Al3GaO6 (space group Pc), +1% uniaxial strain along [010] by HSE06 hybrid DFT -> calculated minimum direct band gap 6.343 eV; vs lab value: Al3GaO6 (alloy, R-3c): band gap 7.88 eV (film, XPS energy-loss onset)
Ge<sub>9</sub>Si<sub>5</sub> (space group R3m) by DFT-LDA (remark: doubtful: it includes the strain energy of another functional's geometry) -> E<sub>f</sub> 0.02 eV/atom
Ag<sub>2</sub>InAu (space group P4mm) by MACE-MPA-0 (machine-learned potential) -> E<sub>f</sub> -0.08 eV/atom
Cd2YAsO6 (space group R3) by DFT (PBEsol) -> harmonic mean of the directional hole effective masses 2.679 mₑ, shear modulus (VRH average) 71.39 GPa, Young's modulus (Voigt–Reuss–Hill average) 186.2 GPa, single-crystal elastic constant C11 298.9 GPa, single-crystal elastic constant C12 135.6 GPa
MoVTaS<sub>6</sub> (space group P3m1) by r2SCAN+D3(BJ) -> DOS within ~0.2 eV of E<sub>F</sub> 0.290 states/eV per atom, electron spin polarization in an energy window around E<sub>F</sub> -44.90 %, maximum local spin moment 0.991 Bohr magnetons
Bi<sub>2</sub>SrO<sub>6</sub> (space group P-31m) by r2SCAN meta-GGA -> shear modulus (VRH average) 37.66 GPa, Young's modulus (Voigt–Reuss–Hill average) 98.02 GPa, single-crystal elastic constant C11 179.6 GPa, single-crystal elastic constant C12 94.38 GPa, single-crystal elastic constant C13 48.84 GPa
Pd<sub>3</sub>Mn (space group Pm-3m), with the lattice vectors of MnNi<sub>3</sub> by r2SCAN meta-GGA (remark: without LO-TO splitting) -> highest optical phonon frequency at Γ 390 cm-1
GaFeMn<sub>2</sub> (space group P4/mmm) by HISS (remark: doubtful: it relaxed to a cell whose proportions differ from the given one's by over 8%) -> mean atomic volume 15.4 Å3/atom
AgCuLu<sub>4</sub>La<sub>2</sub> (space group I4mm) by HSE06 hybrid DFT -> calculated band gap 0.00 eV
AuRb<sub>4</sub>Br<sub>3</sub> (space group Cmmm) by DFT-LDA -> mean atomic volume 37.0 Å3/atom
SrBa<sub>2</sub>S<sub>3</sub> (space group Immm) by MACE-MPA-0 (machine-learned potential) -> shear modulus (VRH average) 27.19 GPa, Young's modulus (Voigt–Reuss–Hill average) 67.62 GPa, Poisson's ratio (Voigt–Reuss–Hill average) 0.243, longitudinal wave speed c<sub>L</sub> in a polycrystal 4.489 km s⁻¹, transverse acoustic velocity v<sub>T</sub> in polycrystalline form 2.615 km s⁻¹, θ<sub>D</sub> from elastic constants 272.3 K
Al<sub>3</sub>As<sub>2</sub>Sb (space group Pmn2<sub>1</sub>) by revTPSS (remark: doubtful: it includes the strain energy of another functional's geometry) -> E<sub>f</sub> -0.31 eV/atom
Pt<sub>2</sub>Ti<sub>2</sub>GeSi (space group R3m) by DFT (PBEsol) (remark: without LO-TO splitting) -> highest optical phonon frequency at Γ 326 cm-1
Al<sub>2</sub>BAs<sub>3</sub> (space group I-4m2) by DFT (PBEsol) -> mean atomic volume 19.6 Å3/atom
InGa3P3Sb (space group P3m1) by DFT (PBEsol) -> lowest ω<sub>opt</sub>(Γ) (< 0 if imaginary) 42.34 cm-1
MoCu4 (space group I4/m), on the lattice of MoNi4 by vdW-DF2 -> DOS within ~0.2 eV of E<sub>F</sub> 0.963 states/eV per atom
Cs<sub>3</sub>TeO<sub>4</sub>F (space group P-43m), (111)-plane biaxial strain: +1.5% by r2SCAN meta-GGA -> static k value 7.6
PdRuGe<sub>2</sub> (space group P4/mmm) by r2SCAN-L -> calculated band gap 0.00 eV
ThCu<sub>2</sub>Sb<sub>2</sub> (space group P-3m1) by DFT (PBEsol) -> E<sub>f</sub> -0.38 eV/atom
AlCo<sub>2</sub>Fe<sub>2</sub> (space group R-3m) by HSE06 hybrid DFT -> transverse acoustic velocity v<sub>T</sub> in polycrystalline form 3.861 km s⁻¹, θ<sub>D</sub> from elastic constants 552.5 K
GaZn<sub>2</sub>LiS<sub>4</sub> (space group I-42m), pressurized to 15 GPa by optB88-vdW -> mean atomic volume 17.1 Å3/atom
Pt<sub>2</sub>Sn<sub>2</sub>S<sub>6</sub>TeSe (space group Cm) by vdW-DF2 -> E<sub>f</sub> -0.50 eV/atom
In4P3As (space group R-3m) by HSE12s -> DOS within ~0.2 eV of E<sub>F</sub> 0.345 states/eV per atom
Ni4In5Sn3 (space group P-43m) by DFT (PBEsol) -> mean atomic volume 19.2 Å3/atom